Simulation summary

Task: estimate the LAK result for CdZn₃S₄ in P3m1 (remark: doubtful: it includes the strain energy of another functional's geometry).
Answer: ΔHf -1.03 eV per atom

Q: What does MACE-MPA-0+D3(BJ) (machine-learned potential) give for γ-Si3N4 in Fd-3m?
A: The ΔHf is -1.20 eV per atom.
Measurements on it find a formation enthalpy of -776 kJ/mol (powder, oxide melt drop solution calorimetry).

Task: estimate the PET-OMat-S (machine-learned potential) result for an ultrathin sheet of In₂TaNbP₄Br₄.
Answer: ΔHf -0.40 eV per atom

Q: What does PET-MAD-S 1.6 (machine-learned potential) give for ScAlN₂ in Pmmn?
A: The ΔHf is -1.78 eV per atom.

Task: estimate the PBE result for ZrNiGe₂Si₂ in F222.
Answer: ΔHf -0.12 eV per atom

Task: estimate the LDA result for WGeSi in Cm (remark: doubtful: it includes the strain energy of another functional's geometry).
Answer: ΔHf -0.20 eV per atom

Q: What does LDA give for Tl₆ClBr₅ in C2/m (remark: doubtful: it includes the strain energy of another functional's geometry)?
A: The ΔHf is -1.02 eV per atom.

Q: What does r2SCAN+rVV10 give for Pt2Pd2GeSi3 in Pm (remark: doubtful: it includes the strain energy of another functional's geometry)?
A: The ΔHf is -0.56 eV per atom.

Task: estimate the PBE result for In₃GaAl₂N₆ in P3m1 (remark: doubtful: it includes the strain energy of another functional's geometry).
Answer: ΔHf -0.36 eV per atom

Task: estimate the LDA result for WMoTe₄ in Pm (remark: doubtful: it includes the strain energy of another functional's geometry).
Answer: ΔHf -0.13 eV per atom

Q: What does LDA give for Cs2Mg5Sn3 in I4/mmm?
A: The ΔHf is -0.32 eV per atom.

Q: What does PBE give for CuPt-ordered Ga₂SbAs?
A: The ΔHf is -0.22 eV per atom.

Q: What does PBEsol give for WV₃N₄ in P-3m1?
A: The ΔHf is -1.13 eV per atom.

Q: What does PBE+D3(BJ) give for TaTi₃S₈ in P-3m1?
A: The ΔHf is -1.37 eV per atom.

Q: What does LAK give for Ca₂TaSnO₆ in P4/mmm (remark: doubtful: it includes the strain energy of another functional's geometry)?
A: The ΔHf is -2.66 eV per atom.

Q: What does PET-OMat-S (machine-learned potential) give for Hf₃RuN₂ in Cc?
A: The ΔHf is -1.00 eV per atom.

Task: estimate the r2SCAN result for ZrNbO₄ in R-3m (remark: doubtful: it includes the strain energy of another functional's geometry).
Answer: ΔHf -3.14 eV per atom

Q: What does PBEsol give for HfNb₃O₈ in Cm?
A: The ΔHf is -2.81 eV per atom.

Q: What does PBEsol give for Pb₃ZrTi₂O₉ in Pm?
A: The ΔHf is -2.42 eV per atom.

Q: What does LDA give for ReTcO6 in P4/mmm (remark: doubtful: it includes the strain energy of another functional's geometry)?
A: The ΔHf is -1.88 eV per atom.

Q: What does r2SCAN give for BaSc2TiO6 in Imm2 (remark: doubtful: it includes the strain energy of another functional's geometry)?
A: The ΔHf is -3.47 eV per atom.

Q: What does PBEsol give for fluorite-type silica?
A: The ΔHf is -1.76 eV per atom.
In the lab, SiO2 (phase not stated) shows a formation enthalpy of -910.9 kJ/mol (298.15 K, solid).

Task: estimate the r2SCAN result for TiSn₃O₈ in Immm.
Answer: ΔHf -2.21 eV per atom

Q: What does PET-OMAD-S (machine-learned potential) give for 2H-silicon carbide in P6₃mc?
A: The ΔHf is -0.27 eV per atom.
Measurements on SiC (phase not stated) find a formation enthalpy of -15 kcal/mol (298 K).